Computed values

According to GLLB-SC, MgCa2F6 [P-31m] (+3% uniaxial strain along [0001], other dimensions held) (remark: doubtful: the differences between the cells may be largely numerical noise or rounding) has a calculated minimum vertical band gap of 12.58 eV.
At the HSE06 level, Ag2CdGeTe4 [No. 82] shows a calculated minimum vertical band gap of 0.796 eV.
At the HSE06 level, ordered GaP0.25As0.25Sb0.5 [No. 25] shows a calculated minimum vertical band gap of 0.899 eV.
At the HSE06 level, RbLi2SbBr6 [R-3] (+1.6% biaxial strain in the (0001) plane) shows a calculated minimum vertical band gap of 3.699 eV, a total energy per atom referenced to zero strain of 1.693 meV per atom and an average in-plane normal stress (+ tensile, − compressive) of 0.470 GPa.
According to HSE06, ScAlN2 [P4/mmm] (at 4.5 GPa) has a calculated minimum vertical band gap of 1.780 eV.
According to evGW0@r2SCAN, pentalithium gallate (Li5GaO4) [No. 10] has a calculated minimum vertical band gap of 6.912 eV.
At the r²SCAN level, SrHfNb2O8 [P-3m1] (on the lattice of SrHfV2O8) shows a calculated minimum vertical band gap of 4.855 eV.
According to rev-vdW-DF2, AlBN2 [Cm] (-0.5% biaxial strain in the (010) plane) has a calculated minimum vertical band gap of 2.874 eV.
At the HSE06+D3 level, ordered Si0.5Ge0.5Cl2 [No. 31] (+3% biaxial strain in the (100) plane, other dimensions held) shows a calculated minimum vertical band gap of 2.971 eV, a total energy per atom referenced to zero strain of 1.330 meV per atom and an average in-plane normal stress (+ tensile, − compressive) of 0.289 GPa.
According to HISS, Ba2CdIn2O6 [C2/m] has a calculated minimum vertical band gap of 3.317 eV and a harmonic mean of the directional hole effective masses of 1.375 mₑ.
At the DD-RSH-CAM level, HRhS2 [No. 31] (+1% biaxial strain in the (010) plane) shows a calculated minimum vertical band gap of 1.742 eV.
According to DD-RSH-CAM, calcium dioxide (CaO2) [No. 15] (+2% uniaxial strain along [010]) has a calculated minimum vertical band gap of 7.982 eV.
At the HSE06 level, Li7O2I3 [No. 139] shows a calculated minimum vertical band gap of 5.598 eV.
According to DD-PBE0, Sc2InN3 [P-3m1] has a calculated minimum vertical band gap of 2.867 eV.
When ZnS0.2Se0.8 (P63mc) is measured, the band gap is 2.84 eV (nanostructure, UV-vis absorption edge). According to r²SCAN, ordered ZnS0.2Se0.8 [No. 160] (+2.4% biaxial strain in the (11-20) plane, other dimensions held) has a calculated minimum vertical band gap of 1.610 eV.
Experimentally, unstrained Hf3N4 (cubic (c-Hf3N4), I-43d) has a band gap of 1.8 eV. At the TASK level, cubic Hf3N4 [I-43d] (+3% uniaxial strain along [110], other dimensions held) shows a calculated minimum vertical band gap of 1.727 eV.
At the HSE06 level, Zn2Ga2O5 [No. 160] (on the lattice of Cd2Ga2O5) shows a calculated minimum vertical band gap of 2.278 eV.
According to HSE06, Ca4AsPO [No. 107] has a calculated minimum vertical band gap of 2.256 eV and a harmonic mean of the directional hole effective masses of 0.388 mₑ.
According to PBEsol, KNaNb2O6 [Pm] (-1.5% biaxial strain in the (001) plane) has a calculated minimum vertical band gap of 2.794 eV.
At the r2SCAN50 level, Mg2SeTe [P4/mmm] shows a calculated minimum vertical band gap of 3.987 eV.
At the DD-r2SCANH level, ScGeTe3 [P-31m] shows a calculated minimum vertical band gap of 1.618 eV.
At the PBEsol level, MgHgS2 [Cm] shows a calculated minimum vertical band gap of 1.313 eV.
According to N12, ScYO3 [No. 11] has a calculated minimum vertical band gap of 3.445 eV.
According to v2-sregTM, AsOF [P-1] (at 4 GPa) has a calculated minimum vertical band gap of 4.140 eV.